We ran RPBE on PtSi (P4/nmm, #129) (remark: doubtful: it includes the strain energy of another functional's geometry) and found that its formation energy from the elements is -0.5 eV/atom. In the lab, PtSi (Pnma) shows a formation enthalpy of -120 kJ/mol (298.15 K).
When ZrSn2PtS8 (C2/m, #12) is calculated with r2SCAN, the volume per atom is 23 Å^3/atom.
When Cs4HfSnCl12 (R-3m) (-1.5% biaxial strain in the (10-10) plane) is calculated with PET-OMat-S (machine-learned potential), the energy relative to the unstrained structure is 0.774 meV per atom and the avg. in-plane stress (+ = tension) is -0.246 GPa.
We ran PBEsol on CsTiSSe (Pmm2, #25) and found that its calculated band-gap energy is 0.0 eV.
We ran GFN1-xTB (tight binding) on Ge2Si (Imma, #74) (applied [001]–[100] shear of +2.25%) and found that its energy relative to the unstrained structure is 1.690 meV per atom and its σ_shear is 1.026 GPa.
When Ga2AlSb3 (I-4m2, #119) (applied [110]–[001] shear of +2.25%) is calculated with PET-OMAD-S (machine-learned potential), the energy relative to the unstrained structure is 1.649 meV per atom and the σ_shear is 0.810 GPa.
When hexagonal WN (P-6m2, #187) (under biaxial strain of +1.6% in the (0001) plane, other dimensions fixed) is calculated with PBE+SOC, the average DOS within approximately ±0.2 eV of the Fermi level is 0.553 states/eV per atom and the avg. Fermi velocity v_F is 6.258 10⁵ m/s.
When Cr2P (I4_1/amd, #141) (constrained to the Mo2P lattice) is calculated with PBE, the average nearest-neighbor distance is 2.329 angstrom and the avg. NN distance at the Cr site (5 neighbors) is 2.555 angstrom.
When AuMnSb (P4/nmm, #129) is calculated with LDA, the average DOS within approximately ±0.2 eV of the Fermi level is 0.647 states/eV per atom, the spin polarization around the Fermi energy is -25.42 % and the largest local spin magnetic moment μ_spin is 3.218 Bohr magnetons. Experimentally, AuMnSb (F-43m) has an ordered moment of 4.2 μB (for Mn).
We ran PET-OMAD-S (machine-learned potential) on a sheet of MoO3 (+0.75% biaxial strain in its plane) and found that its energy relative to the unstrained structure is 0.969 meV per atom and its avg. in-plane σ_2D (tension > 0) is 1.127 N/m.
When Hg4S3Se (Pm, #6) is calculated with PBEsol, the volume per atom is 26 Å^3/atom.
When wurtzite MgTe (P6_3mc, #186) (uniaxial [1-100] strain of +3%, laterally clamped) is calculated with r²SCAN+rVV10, the calculated smallest valence-to-conduction band gap at the same k-point is 2.947 eV. In experiments on unstrained MgTe (β, wurtzite, P63mc), the band gap is 3.49 eV (direct).